Simulation summary

| Compound | Space group | Theory | Atomic volume [Å³/atom] | experiment |
|---|---|---|---|---|
| Be₂SiO₄ | P2₁/c | DFT (r2SCAN) | 8.9 | Be2SiO4 (R-3): volume 8.75 Å³/atom (298 K, diffraction) |
| RbAl(HPO3)2 | P-3m1 | DFT (r2SCAN) | 13.9 | - |
| CuBeBr₃ | P222₁ | r²SCAN+rVV10 | 24.0 | - |
| Ca2Pt | P-62m | DFT (r2SCAN) | 25.7 | - |